{"compound": "Ba₂CuO₃", "space_group": "Immm", "method": "r2SCAN", "volume [Å³/atom]": 17.0}
{"compound": "Ge₂HfNb", "space_group": "R3̄m", "method": "TPSS", "density of states within about 0.2 eV of the Fermi level [states/eV per atom]": 0.561, "mean Fermi velocity [10⁵ m/s]": 4.035}
{"compound": "stannite Cu2ZnGeSe4", "space_group": "I-42m", "experiment": "volume 21.73 Å³/atom (diffraction)", "method": "SG4", "volume [Å³/atom]": 21.4}
{"compound": "AsB₅PSb₃", "space_group": "Imm2", "system": "at 1 GPa", "method": "PBEsol", "volume [Å³/atom]": 15.5}